Task: estimate the r2SCAN+rVV10 result for Ru$_{5}$Rh$_{3}$ (space group Im-3m) (remark: doubtful).
Answer: density of states N(E) averaged over approximately E$_{F}$ ± 0.2 eV 1.387 states/eV per atom

Q: What does GGA-PBEsol give for wurtzite cadmium monosulfide (space group P6$_{3}$mc) ((0001) biaxial strain, ε = -1%)?
A: The length of lattice vector a is 4.088 Å, the cell length c is 6.784 Å, the ρ is 4.886 g/cm^3, the mean nearest-neighbour (NN) spacing is 2.515 Å, the shortest center-to-vertex distance in the Cd coordination polyhedron is 2.515 Å and the maximum first-shell bond length around cadmium is 2.523 Å.
In experiments on unstrained CdS (P63mc), the density is 4.84 g/cm³ (300 K). In experiments on unstrained CdS (wurtzite, P63mc), a = 4.13, c = 6.74 Å (300 K).

Task: estimate the LDA result for CdCl2-type nickelous chloride (space group R-3m) ((0001) biaxial strain, ε = +2%).
Answer: largest on-site spin moment 1.396 μ_B, energy relative to the unstrained structure 5.802 meV atom⁻¹ and direction-averaged in-plane stress σ$_{ip}$ (positive for tension) 2.665 GPa
Experiment gives unstrained NiCl2 (R-3m) an ordered moment of 2.11 μB (for Ni).

Q: What does GGA-PBEsol give for Sc$_{4}$InGaN$_{6}$ (space group Cm)?
A: The formation energy is -1.35 eV/atom.

Task: estimate the GGA-PBE result for CoNiSi$_{4}$ (space group P4/mmm) (-1.5% axial strain in the [001] direction).
Answer: length of lattice vector a 3.835 Å, cell length c 5.285 Å, ρ 4.912 g/cm^3, mean nearest-neighbour (NN) spacing 2.321 Å, shortest center-to-vertex distance in the Ni coordination polyhedron 2.340 Å and maximum first-shell bond length around nickel 2.340 Å

Q: What does GGA-PBEsol give for aluminium antimonide (space group R-3m)?
A: The density of states N(E) averaged over approximately E$_{F}$ ± 0.2 eV is 0.529 states/eV per atom and the mean Fermi speed is 13.42 10⁵ m/s.

Task: estimate the GGA-PBEsol result for BaAl2ZrO6 (space group P4/mmm).
Answer: conduction-band effective mass 0.59 m_e

Q: What does LDA (VWN) give for anatase hafnium(IV) oxide (remark: doubtful)?
A: The m$_{h}$* (harmonic average over directions) is 1.054 m_e.

Q: What does PET-MAD-S 1.6 (machine-learned potential) give for ScInGa2O6 (space group R3) (-0.75% biaxial strain in the (0001) plane)?
A: The volume is 10.7 Å3/atom.

Task: estimate the PET-OMAD-S (machine-learned potential) result for ordered Ga$_{0.5}$In$_{0.5}$As (space group P3m1).
Answer: volume 25.5 Å3/atom

Q: What does LDA give for Ca2NF (space group P-3m1)?
A: The lowest optical-branch frequency at the BZ center (negative for an imaginary mode) is 78.95 cm-1.

Q: What does PBE0@PBE give for Ca$_{2}$ZnO$_{2}$Cl$_{2}$ (space group I4/mmm) (external pressure of 10 GPa)?
A: The calculated minimum direct band gap is 6.257 eV.

Task: estimate the EAM (force field) result for Ti2CuAl (space group P4/mmm) (+0.5% biaxial strain in the (001) plane).
Answer: volume 16.1 Å3/atom

Q: What does r2SCAN+rVV10 give for NbSeTe (space group P-6m2) (ordered, space group P-6m2, 30% unlike pairs) (remark: doubtful)?
A: The density of states N(E) averaged over approximately E$_{F}$ ± 0.4 eV is 0.787 states/eV per atom.

Q: What does r²SCAN give for lanthanum orthotantalate (space group P2/c) (-1% axial strain in the [001] direction) (remark: without LO-TO splitting)?
A: The highest-frequency Γ mode without LO–TO splitting is 793 cm-1.
Measurements on unstrained LaTaO4 (P21/c) find a highest zone-centre phonon of 832 cm⁻¹ (polycrystal, 97.5% dense, infrared reflectivity fit).

Task: estimate the MACE-MPA-0 (machine-learned potential) result for Lu$_{2}$GaAlO$_{6}$ (space group C2/m).
Answer: lowest optical-branch frequency at the BZ center (negative for an imaginary mode) -137.9 cm-1